First-principles data

- orthorhombic GdAsS (Pnma): r2SCAN meta-GGA net magnetization 0.00 μB/atom
- triclinic Hg3Tl2S4 (P1): r2SCAN+rVV10 V/N 26.2 Å^3/atom [experiment: Hg3Tl2S4 (C2/c): volume 25.07 Å³/atom (293 K, diffraction)]
- monoclinic ordered HgPSe2.5S0.5 (Cc): r2SCAN+rVV10 energy liberated on incorporation of O2 5.73 eV per molecule, O2 mass uptake (step 1) 4.5 %
- cubic SnCdLi2 (F-43m): r2SCAN meta-GGA net magnetization 0.00 μB/atom